Crystal, Symmetry, Functional, Incompressibility [GPa], experiment
RbTl2LaS3, P21/m, r2SCAN+rVV10, 22, -
ThAsH, No. 194, r2SCAN, 109, -
CaSnO3, Cmcm, r2SCAN, 149, CaSnO3 (Pnma): bulk modulus 163 GPa (high-pressure diffraction)
beta-Ca3N2, -, r2SCAN, 77, -
RhCuSi, Pnma, r2SCAN, 206, -
CsNaBi, No. 139, r2SCAN, 13, -
NbAl5, No. 155, PBEsol, 111, -
Zn(NO2)F3, No. 176, r2SCAN+rVV10, 31, -
Zn2PN3, No. 36, r2SCAN+rVV10, 200, -
MgSnAsP, No. 9, r2SCAN, 58, -
NaBiW2O8, No. 2, r2SCAN, 56, -
Sc2HfPt3, Cmcm, r2SCAN, 145, -
Ca3AuN, No. 221, PBEsol, 60, -
Zr3Be4Se, No. 187, r2SCAN, 121, -
BaCu14O8, No. 50, r2SCAN+U, 69, -
Zr6ON2, No. 58, r2SCAN, 164, -